First-principles data

Formula	Symmetry	Case	Theory	Remark	Result	measured
La$_{2}$LuAlO$_{6}$	R$\bar{3}$	-	r2SCAN+D3(BJ)	doubtful: it includes the strain energy of another functional's geometry	heat of formation -3.70 eV/atom	-
CaSb2ZrO6	R3	-	GGA-PBEsol	-	ε$_{s}$ 11.2	-
Cu$_{2}$CaSiS$_{4}$	I$\bar{4}$2m	-	RS-DDH	-	calculated energy gap 3.04 eV	-
TaSi$_{4}$C$_{3}$Ge$_{2}$	Cm	-	r²SCAN	-	D(E) averaged from about 0.2 eV below to about 0.2 eV above E$_{F}$ 0.315 states/eV per atom	-
Zn2SnSiAs4	I-42m	+1.6% biaxial strain in the (001) plane	HISS	-	calculated direct band gap 1.033 eV; E(ε) − E(0) 4.364 meV/atom; average of the two in-plane principal stresses (tension taken as positive) 1.864 GPa	-
Na2InGaSe4	I-4	-	PBE0-1/3	-	frequency of the lowest Γ-point optical mode (negative values denote imaginary frequencies) 55.89 1/cm	-
CrFeCoSn	F$\bar{4}$3m	-	MGGAC	-	calculated energy gap 0.00 eV	-
Zn$_{4}$Si	Im$\bar{3}$m	-	GGA-PBEsol	-	frequency of the lowest Γ-point optical mode (negative values denote imaginary frequencies) 16.91 1/cm	-
MgWRh2	P4/mmm	-	optB86b-vdW	doubtful: it includes the strain energy of another functional's geometry	heat of formation -0.32 eV/atom	-
bismuth selenide (Bi$_{2}$Se$_{3}$)	C2/m	-	r2SCAN+D3(BJ)	-	lattice parameter along the a axis 7.175 angstrom; lattice constant b 4.141 angstrom; cell length c 10.05 angstrom; mass per unit volume 7.495 g/cc; ⟨d$_{NN}$⟩ 2.895 angstrom; mean separation ⟨d⟩ between selenium and its 3 closest neighbors 2.925 angstrom	Bi2Se3 (paraguanajuatite, R-3m): density 7.68 g/cm³ (single crystal)
Ti$_{3}$RuCN	Imm2	-	MACE-MPA-0 (machine-learned potential)	-	frequency of the lowest Γ-point optical mode (negative values denote imaginary frequencies) 94.79 1/cm	-
CsMgTlF$_{4}$	I4mm	-	PET-MAD-S 1.6 (machine-learned potential)	-	atomic volume 17.7 Å³ per atom	-
InGaPAs	P3m1	(10$\bar{1}$0) plane strained biaxially by +1.6%, remaining dimensions unchanged	r²SCAN	-	⟨d$_{NN}$⟩ 2.497 angstrom; min. P–1NN distance 2.399 angstrom; longest P bond length in the first coordination shell 2.602 angstrom	-
nickel dioxide (NiO$_{2}$)	R$\bar{3}$m	-	LDA+U	without LO-TO splitting	maximum zone-center phonon frequency (no LO-TO splitting) 697 1/cm	-
Hf$_{3}$ZrO$_{8}$	P2/m	-	GGA-PBEsol	-	incompressibility 224 GPa	-
AlBP2	P3m1	+1.5% uniaxial strain along [1-100]	HSE	-	calculated energy gap 1.16 eV	-
CaBiBS4	C2/m	-	r²SCAN	-	average ε$_{∞}$ 5.627; zero-frequency electronic refractive index (directional average) 2.372	-
Ba$_{2}$CuO$_{2}$I	R$\bar{3}$m	-	GGA-PBEsol	doubtful	harmonic mean of the directional hole effective masses 4.670 m_e	-
Cs$_{2}$KRbSe$_{2}$	P$\bar{4}$m2	-	r²SCAN	-	calculated energy gap 2.12 eV	-
ThSiSe	I4/mmm	+1.5% shear strain between [110] and [001]	HSE	-	frequency of the lowest Γ-point optical mode (negative values denote imaginary frequencies) -242.7 1/cm	-
zinc-blende lutetium nitride	-	-	HSE	-	atomic volume 16.9 Å³ per atom	LuN (Fm-3m): volume 13.53 Å³/atom (diffraction)
Ti2W	I4/mmm	-1.5% biaxial strain in the (001) plane	r²SCAN	-	relative change in the (001) interplanar spacing 1.851 %	-
Hg$_{2}$Te$_{2}$Se$_{3}$S	Cm	-	rVV10	doubtful: the cell and its end members may not have kept one structure	alloy formation enthalpy from the C2/m parent compounds HgTeSe$_{2}$ and HgTeS$_{2}$ 4.136 meV/atom	-
diamond (carbon)	-	-1.5% [110] uniaxial strain	AIREBO (force field)	-	atomic volume 5.5 Å³ per atom	unstrained C (Fd-3m): volume 5.67 Å³/atom (diffraction)